DFT results

Crystal; Space group; observed; Functional; Result
C6H6BrCdNO3; P-1; -; r2SCAN+rVV10; bulk modulus B0 18 GPa
π-GdBO3; C2/c, #15; volume 11.34 Å³/atom (293 K, diffraction); r2SCAN; V/N 11.3 Å³/atom
Cr2Fe21B6; Fm-3m, #225; -; r2SCAN; E_f -0.12 eV atom⁻¹
Mg2Ni3Si2; Pmma, #51; -; r2SCAN; "elastic shear modulus 59.3 GPa; elastic modulus (E) 146 GPa; Poisson's ratio 0.23; mass per unit volume 4.72 g cm⁻³; bulk modulus 88.0 GPa; A^U 0.48"